DFT results

Task: estimate the PBEsol result for ZrNbAl6 (Cmmm, orthorhombic).
Answer: ρ(300 K) 16.0 μΩ·cm

Q: What does r2SCAN+D3(BJ) give for HgSe (Pnma) (-1.5% biaxial strain in the (100) plane) (remark: without LO-TO splitting)?
A: The highest phonon wavenumber at q = 0 (without LO–TO splitting) is 201 cm^-1.
Experiment gives unstrained HgSe (F-43m) a highest zone-centre phonon of 132 cm⁻¹ (far-infrared reflectivity).

Task: estimate the r2SCAN result for Rb2OsO2F4 (C2/m, monoclinic) (shear strain of +1.5% between the [010] and [100] directions).
Answer: energy difference ΔE with respect to the unstrained lattice 0.193 meV/atom and shear component of the stress tensor 0.252 GPa

Task: estimate the r2SCAN result for SrMgAu2In2 (P-3m1, trigonal).
Answer: D(E) averaged from about 0.2 eV below to about 0.2 eV above EF 0.360 states/eV per atom